When orthorhombic perovskite BiInO3 in Pna21, orthorhombic is calculated with r2SCANh, the calculated Eg^dir is 4.33 eV, the calculated band gap including spin-orbit coupling is 3.77 eV, the mass density is 8.79 g/cm3 and the E_hull (compound itself excluded from the hull) is 34 meV atom⁻¹.
We ran HSE06 on Cs3Fe2AuAl2H12 in P-1 and found that its calculated Eg^dir is 3.20 eV and its calculated band gap including spin-orbit coupling is 3.10 eV.
We ran HSE06 on ScInTe3 in Cmc21, orthorhombic and found that its calculated Eg^dir is 1.27 eV.
We ran HSE06 on Ga2AlN3 in P3m1, trigonal and found that its calculated Eg^dir is 3.15 eV. In experiments on Ga2AlN3 (alloy, P63mc), the band gap is 4.09 eV (film, photoluminescence peak).
We ran HSE06 on MgTi2O5 in Cc and found that its calculated Eg^dir is 4.75 eV. Experimentally, MgTi2O5 (Cmcm) has a band gap of 3.6 eV (298 K).
We ran HSE06 on YAlO3 in P63cm, hexagonal and found that its calculated Eg^dir is 5.69 eV.
We ran HSE06 on Mn6Sc2S9 in P-31m, trigonal and found that its calculated Eg^dir is 2.44 eV.
We ran HSE06 on RhPTe in Pbca, orthorhombic and found that its calculated Eg^dir is 1.44 eV.
When ordered Rb0.75Li0.25F in R-3c, rhombohedral is calculated with r²SCAN, the calculated Eg^dir is 6.18 eV.
We ran HSE06 on Lu4HfGe2O12 in Cm, monoclinic and found that its calculated Eg^dir is 5.97 eV, its calculated band gap including spin-orbit coupling is 5.87 eV, its mass density is 8.98 g/cm3 and its E_hull (compound itself excluded from the hull) is -9 meV atom⁻¹.
We ran r²SCAN on Bi2SeS2 in Pnma and found that its calculated Eg^dir is 1.60 eV.
We ran HSE06 on galena (PbS) in Fm-3m and found that its calculated Eg^dir is 0.81 eV. Measurements on PbS (Fm-3m) find a smallest direct gap of 0.41 eV (rocksalt, 300 K, direct).
When Cu2NiGeO4 in C2/m, monoclinic is calculated with HSE06, the calculated Eg^dir is 2.51 eV, the mass density is 6.14 g/cm3 and the E_hull (compound itself excluded from the hull) is -1 meV atom⁻¹.
We ran HSE06 on TlScSe2 in P63/mmc and found that its calculated Eg^dir is 2.05 eV.
When Fe2O3 in C2/m, monoclinic is calculated with HSE06, the calculated Eg^dir is 3.20 eV, the mass density is 4.81 g/cm3 and the E_hull (compound itself excluded from the hull) is 29 meV atom⁻¹. Experiment gives Fe2O3 (corundum, R-3c) a smallest direct gap of 2.58 eV (photoelectrochemical spectral response). Experiment gives Fe2O3 (haematite, R-3c) a density of 5.2 g/cm³.
We ran r²SCAN on Zn4Si8O17(BO3)2 in C2 and found that its calculated Eg^dir is 4.56 eV.
When YMg(CN2)N in R3m, rhombohedral is calculated with HSE06, the calculated Eg^dir is 4.65 eV.
When CsPrZnSeS2 in Cmcm, orthorhombic is calculated with HSE06 (remark: 4f levels left out), the calculated Eg^dir is 3.41 eV.
When BaSr2Ti2GeO9 in P4/mmm, tetragonal is calculated with HSE06, the calculated Eg^dir is 3.62 eV and the calculated band gap including spin-orbit coupling is 3.25 eV.
When Ge7Se in C2/m, monoclinic is calculated with HSE06, the calculated Eg^dir is 1.07 eV, the mass density is 5.16 g/cm3 and the E_hull (compound itself excluded from the hull) is 62 meV atom⁻¹.
When RhGeTe in Pbca, orthorhombic is calculated with r²SCAN, the calculated Eg^dir is 0.49 eV.
We ran HSE06 on KAg3Sn4Ge3Si3As12 in P1, triclinic and found that its calculated Eg^dir is 0.62 eV.
When ordered SnSe0.75S0.25 in Pm, monoclinic is calculated with HSE06, the calculated Eg^dir is 1.35 eV. Measurements on SnSe0.75S0.25 (alloy, Pnma) find a band gap of 0.99 eV (77 K).
When ZnGaAlGeAs4 in I-4, tetragonal is calculated with HSE06, the calculated Eg^dir is 1.30 eV.
We ran HSE06 on YAgO2 in R-3m, rhombohedral and found that its calculated Eg^dir is 4.36 eV.
When ZnSnN2 in Pmc21, orthorhombic is calculated with HSE06, the calculated Eg^dir is 1.35 eV and the mass density is 6.56 g/cm3.
When SrBi2O4 in C2/m is calculated with HSE06+D3, the calculated Eg^dir is 3.83 eV, the mass density is 7.86 g/cm3 and the E_hull (compound itself excluded from the hull) is -21 meV atom⁻¹. Experimentally, it has a density of 7.392 g/cm³ (from XRD lattice parameters).
We ran HSE06 on Cs2NaSn3Sb3 in P3m1 and found that its calculated Eg^dir is 0.64 eV.
When Yb2HfO4 in Pbam is calculated with HSE06, the calculated Eg^dir is 1.34 eV.
When Ruddlesden-Popper Sr2TiO4 in I4/mmm, tetragonal is calculated with HSE06, the calculated Eg^dir is 3.76 eV, the calculated band gap including spin-orbit coupling is 3.57 eV, the mass density is 5.05 g/cm3 and the E_hull (compound itself excluded from the hull) is -11 meV atom⁻¹. When it is measured, the band gap is 3.46 eV (K2MgF4-type layered perovskite, powder, diffuse reflectance spectroscopy) and the density is 4.7 g/cm³.
We ran HSE06 on CsTmCoS3 in Cmcm, orthorhombic (remark: 4f levels left out) and found that its calculated Eg^dir is 2.55 eV.
We ran HSE06 on Gd2W4O15 in P21/c, monoclinic and found that its calculated Eg^dir is 5.51 eV.